Computed values

At the vdW-DF-cx level, In₄TeSeS₂ in Cm shows a formation energy per atom of -0.51 eV/atom.

At the DFT (PBE) level, ScBS2O in Cc shows a theoretical density of 2.998 g/cm³, an average distance from each atom to its closest neighbor of 1.709 Å, an a-axis lattice constant of 9.136 Å, a lattice parameter b of 5.153 Å, a unit cell dimension c of 6.572 Å and an interaxial angle β in the conventional cell of 103.3 degrees.

According to HSE06 hybrid DFT, the (110) facet of zinc-blende copper(I) chloride (7.5 Å thick layer) has a calculated Eg of 3.31 eV. Experiment gives bulk CuCl (F-43m) a band gap of 3.5 eV (direct).

According to PBE+D3(BJ), a sheet of BiInSb2Te6 in Cm (2 layers) (remark: doubtful) has an ionization energy of 5.02 eV.

At the revPBE+D3(BJ) level, the (111) facet of fcc gold (16.5 Å thick layer) shows a DOS near EF (about ±0.2 eV) of 0.300 states/eV per atom.

At the DFT (PBE) level, the (110) surface of YSc2In2N5 in I4mm (4.7 Å film) shows an average distance from each atom to its closest neighbor of 2.217 Å, a film thickness (nucleus to nucleus) of 2.445 Å and a minimum atomic pair distance r_min of 2.098 Å.

According to rev-vdW-DF2, a sheet of W2Se3Te in Pmn21 (2 layers) (remark: doubtful) has a me* of 0.51 m₀.

At the DFT (PBEsol) level, the (111) facet of LaB₆ (lanthanum hexaboride) in Pm3̄m (4.8 Å thick layer) shows an ionization energy of 4.13 eV.

At the SevenNet-l3i5 (machine-learned potential) level, LaCu₂InO₄ in C2/m shows a lowest optical phonon frequency at Γ (imaginary shown as negative) of 77.57 cm⁻¹.

According to HSE06@PBE, Cd₄S₂SeTe in Cm has a calculated direct band gap of 1.179 eV.

At the DFT (PBEsol) level, Cd₅S₃Se₂ in R3m shows a calculated largest Eg near the Fermi energy of 0.616 eV and a calculated energy of the lowest unoccupied state relative to the highest occupied state of 0.616 eV.

At the r2SCAN+D3(BJ) level, Ge2ZrTiO8 in C222 shows a volume per atom of 11.6 Å³/atom.

At the DFT (PBE) level, the (110) surface of Nb in Im-3m (14.0 Å film) shows an electron work function of 4.54 eV. In the lab, it shows a work function of 4.63 eV ((110) face).

According to PBE+D3(BJ), P substituting for S (site 1 of 3) in TaWS3Se in P3m1 (8.33% P) has an a-axis lattice constant of 3.266 Å, a unit cell dimension c of 12.12 Å, a ⟨dNN⟩ (dopant site, 3-fold coordination) of 2.439 Å and a ΔV_atom/V_atom of -0.313 %.

At the DFT-LDA level, the (112̄0) facet of CdMgS₂ in P3m1 (6.1 Å thick layer) shows an electron affinity of 4.02 eV.

At the DFT (PBEsol) level, Zn substituting for Al (site 3 of 4) in GaAlP2 in Pm (25% Zn) shows an a-axis lattice constant of 7.615 Å, a lattice parameter b of 3.833 Å, a unit cell dimension c of 11.04 Å, a ⟨dNN⟩ (dopant site, 4-fold coordination) of 2.349 Å and a ΔV_atom/V_atom of -0.697 %.

At the DFT (PBE) level, the (101) surface of CaCo2Ge2 in I4/mmm (3.7 Å film) shows a DOS near EF (about ±0.2 eV) of 1.024 states/eV per atom.

According to MS2, the (100) facet of GaAl₄P₅ in I4̄ (13.0 Å thick layer) has an electron affinity of 4.66 eV.

According to r2SCAN meta-GGA, a neutral Ti vacancy (site 2 of 2) in Ti4MoN5 in C2/m (30-atom cell) has a DOS near EF (about ±0.4 eV) of 0.326 states/eV per atom.

At the DFT (PBEsol) level, Bi_Sb (next to 2 Se and 4 Te) in Sb₄SeTe₅ in P1̄ (site fraction 1/12) shows a calculated energy of the lowest unoccupied state relative to the highest occupied state of 0.099 eV.

According to MACE-MPA-0 (machine-learned potential), W6Mo in R-3 has a volume per atom of 16.0 Å³/atom.

At the DFT-LDA level, the (112̄0) facet of MgZnSSe in P3m1 (4.0 Å thick layer) shows an ionization energy of 6.59 eV.

According to DFT (PBE), a 2D sheet of HfTeS₂ in P2₁/m (layer count 2) has a DOS near EF (about ±0.2 eV) of 0.127 states/eV per atom.

At the DFT (PBE) level, TlIn in R-3m shows a formation energy per atom of 0.02 eV/atom.